We ran PBE+U on Na3VGe2O7 (space group P6_3/mmc) and found that its formation enthalpy is -2.09 eV atom⁻¹.
We ran DFT (PBEsol) on MgZn3O4 (space group P3m1) (+4.5% uniaxial strain along [0001]) and found that its mean transverse normal strain is -1.364 %.
We ran DFT (PBE) on PbGa2Te4 (space group I-4m2) (under 3 GPa pressure) and found that its theoretical band-gap energy is 0.00 eV.
When A15 vanadium-gallium (NM calculation) is calculated with r2SCAN meta-GGA, the atomic volume is 13.5 Å^3/atom.
We ran DFT (PBEsol) on a two-dimensional crystal of thallium gallium telluride (remark: doubtful) and found that its E_vac − E_VBM is 4.74 eV.
When Li2PbSrH6 (space group P4/mmm) is calculated with PET-OMat-S (machine-learned potential), the formation enthalpy is -0.20 eV atom⁻¹.
When CsRb2VF7 (space group P4/mbm) is calculated with r2SCAN meta-GGA, the magnetic moment is 0.09 μB per atom.
We ran SevenNet-0+D3(BJ) (machine-learned potential) on La2LuTaO7 (space group Cmmm) and found that its Hill-averaged shear modulus GH is 68.01 GPa, its aggregate Young's modulus Y (VRH) is 175.4 GPa, its Hill-averaged Poisson ratio is 0.289, its longitudinal sound velocity vl (polycrystalline) is 5.422 km/s, its transverse wave speed cT in a polycrystalline solid is 2.952 km/s and its Debye temperature (elastic) is 402.7 K.
We ran DFT (PBEsol) on TiNbMo2N4 (space group Cm) (under 1.5 GPa pressure) and found that its unit cell dimension a is 10.28 Å, its lattice constant b is 2.942 Å, its c lattice constant is 5.364 Å, its ρ is 8.163 g/cc, its average nearest-neighbor distance ⟨dNN⟩ is 2.078 Å and its shortest N–neighbor distance in the first coordination shell is 1.999 Å.
When SnSi2O6 (space group C2) is calculated with DFT (PBEsol), the atomic volume is 14.1 Å^3/atom.
When Cd2Zn4S3Te3 (space group Cm) (biaxially strained by +3% in the (001) plane, cell otherwise fixed) is calculated with Stillinger-Weber (force field), the E(ε) − E(0) is 21.44 meV/atom and the average in-plane stress (tensile positive) is 4.194 GPa.
We ran r2SCAN meta-GGA on wurtzite indium(III) antimonide (-2% biaxial strain parallel to (0001)) and found that its unit cell dimension a is 4.532 Å, its c lattice constant is 7.683 Å, its ρ is 5.749 g/cc, its average nearest-neighbor distance ⟨dNN⟩ is 2.803 Å, its shortest Sb–neighbor distance in the first coordination shell is 2.803 Å and its maximum distance from Sb to its first-shell neighbors is 2.836 Å. Experiment gives InSb (P63mc) a = 4.571, c = 7.522 Å (nanostructure, X-ray diffraction). Experiment gives unstrained InSb (cubic, F-43m) a density of 5.775 g/cm³ (300 K).
We ran DFT (PBE) on α-tantalum metal and found that its density of electronic states g(E) within roughly 0.2 eV on either side of the Fermi level is 1.353 states/eV per atom and its average Fermi velocity is 5.852 10⁵ m/s.
When niobium metal (+2% biaxial strain parallel to (001)) is calculated with SevenNet-l3i5 (machine-learned potential), the E(ε) − E(0) is 7.918 meV/atom and the average in-plane stress (tensile positive) is 3.376 GPa.
When B1 cesium chloride (+1% axial strain in the [110] direction) is calculated with revPBE+D3, the atomic volume is 46.0 Å^3/atom. When unstrained CsCl (Fm-3m) is measured, the volume is 43.24 Å³/atom (diffraction).
When ZnSnCd2O4 (space group I4mm) is calculated with DFT (PBE) (remark: doubtful: it includes the strain energy of another functional's geometry), the formation enthalpy is -1.03 eV atom⁻¹.
We ran LAK on W3Mn3Pt2 (space group P-6m2) (+3% biaxial strain parallel to (11-20)) and found that its density of electronic states g(E) within roughly 0.2 eV on either side of the Fermi level is 0.829 states/eV per atom.
When CsHgBr3 (space group P6_3mc) is calculated with DFT (PBEsol), the theoretical band-gap energy is 1.58 eV. In experiments on CsHgBr3 (trigonal noncentrosymmetric, P32), the band gap is 3.0 eV (powder, UV-vis diffuse reflectance).
We ran r²SCAN+SOC on stannic oxide (space group P4_2/nmc) (remark: without LO-TO splitting) and found that its highest Γ-point phonon frequency is 736 1/cm. As measured, SnO2 (rutile (cassiterite), P42/mnm) has a highest zone-centre phonon of 773 cm⁻¹ (Raman).
When rock salt rubidium hydride is calculated with rev-vdW-DF2, the B0 is 12 GPa. Experiment gives RbH (Fm-3m) a bulk modulus of 10 GPa (powder, high-pressure X-ray diffraction).
We ran DFT (PBEsol) on CsCl-type BeNi (+0.8% biaxial strain parallel to (001)) and found that its density of electronic states g(E) within roughly 0.2 eV on either side of the Fermi level is 0.463 states/eV per atom, its average Fermi velocity is 4.709 10⁵ m/s, its E(ε) − E(0) is 0.302 meV/atom and its average in-plane stress (tensile positive) is 1.435 GPa.
When orthorhombic tridymite (silicon dioxide) (space group C222_1) is calculated with DFT (PBE), the wavenumber of the lowest-lying optical phonon at the Brillouin zone centre (negative if imaginary) is 35.47 1/cm.
When a two-dimensional crystal of ordered MoS0.5Se1.5 (-0.75% in-plane biaxial strain) is calculated with DFT (PBE), the mh* (harmonic average over directions) is 0.646 m_e.
We ran EAM (force field) on ordered W0.5Mo0.5 (space group Cmmm) and found that its atomic volume is 15.8 Å^3/atom.